DFT results

formula; symmetry; case; functional; result; measured
Cs2NaNbOBr5; I4mm; -; r2SCAN meta-GGA; cell volume per atom 31 Å³ per atom; -
AgInSe2; P42/m, no. 84; -1% uniaxial strain along [100]; HSE06 hybrid DFT; "calculated Eg (direct) 3.536 eV; hole effective mass (harmonic mean over directions) 1.067 m_0; strain energy -0.126 meV/atom; tension-positive uniaxial stress -0.090 GPa"; unstrained AgInSe2 (I-42d): band gap 1.19 eV (optical transmission edge)
ZrW2HfC4; C2/m; on the lattice of ZrW2TaC4; r2SCAN meta-GGA; average DOS within approximately ±0.2 eV of the Fermi level 0.269 states/eV per atom; -
Sn2Ge2SeSTe2; Pm, no. 6; -; HSE06 hybrid DFT; "shortest center-to-vertex distance in the Se coordination polyhedron 2.833 Å; longest Se–neighbour distance in the first coordination sphere 3.073 Å"; -
In2CN2O2; P63/mmc, no. 194; -; r2SCAN meta-GGA; "Voigt–Reuss–Hill shear modulus 19.57 GPa; VRH-averaged elastic modulus E 56.22 GPa; C11 178.4 GPa; C12 141.0 GPa; C13 115.2 GPa"; -
RbCuAg2Se2; C2/m, no. 12; -; DFT (PBEsol); "lowest zone-center optical phonon frequency (negative if imaginary) 48.40 cm-1; average high-frequency dielectric constant 5.700; polarization-averaged long-wavelength refractive index 2.387"; -
ZrSPo; Pnma, no. 62; +2% uniaxial strain along [100]; rVV10; cell volume per atom 29 Å³ per atom; -
HfS2; P-3m1, no. 164; on the lattice of HfSe2; optB88-vdW; "C33 3.54 GPa; C44 3.96 GPa; Poisson's ratio νH in the Hill approximation 0.106"; -
As4SO7; P-1, no. 2; at 6 GPa; rev-vdW-DF2; cell volume per atom 13 Å³ per atom; -
CaGaF5; Immm, no. 71; -; HLE17; CBM effective mass 0.73 m_0; -
LiLuRhSb; F-43m, no. 216; on the lattice of LiScRhSb; DFT-LDA; CBM effective mass 0.37 m_0; -
YGaH6; Fm-3m, no. 225; -; AM05; "Voigt–Reuss–Hill shear modulus 20.07 GPa; VRH-averaged elastic modulus E 52.23 GPa; C11 106.9 GPa; C12 12.23 GPa; C44 10.32 GPa"; -